PBEsol predicts that CaLa2HfO6 (P21/c) has a mass per unit volume of 6.938 g cm⁻³, a mean nearest-neighbor separation of 2.152 Å, a lattice constant a of 5.742 Å, a b-axis length of 5.963 Å, a cell parameter along the c axis of 10.06 Å and a conventional unit cell angle β of 124.6 degrees. r²SCAN predicts that WMoS₂Se₂ (P6̄m2, #187) has a calculated minimum direct band gap of 0.740 eV. Experimentally, WMoS2Se2 (alloy, P63/mmc) has an optical gap of 1.74 eV (nanostructure, UV-Vis absorbance). optB88-vdW predicts that SbNbTe₄ (P6̄m2, #187) has an electronic DOS in a window of about ±0.2 eV centered on the Fermi energy of 0.867 states/eV per atom. PBE0 gives gamma-Si3N4 (Fd-3m) a calculated minimum direct band gap of 5.423 eV. Experiment gives Si3N4 (Fd-3m) a band gap of 4.8 eV (cubic spinel, powder, soft X-ray absorption and emission spectroscopy). PBE predicts that MnFePt₂ (Pmmm, #47) ([010] axis strained uniaxially by -1.6%) has an electronic DOS in a window of about ±0.4 eV centered on the Fermi energy of 0.635 states/eV per atom, a maximum local spin moment of 3.575 μ_B, a strain energy per atom of 2.121 meV per atom and an axial stress under uniaxial loading (tensile positive) of -2.685 GPa. PBEsol gives Ti₃CN₂ (C2/m, #12) ((001) biaxial strain, ε = -2%) a V/N of 9.2 Å3/atom. PET-OMAD-S (machine-learned potential) gives K₂CuAs (Cmcm, #63) (under biaxial strain of -2.25% in the (001) plane, other dimensions fixed) a strain energy per atom of 4.747 meV per atom and an average in-plane stress (σxx + σyy)/2 (tensile > 0) of -1.320 GPa. PBEsol gives Ca₂PbZrO₆ (Fm3̄m, #225) an electron effective mass m* of 0.37 m_e.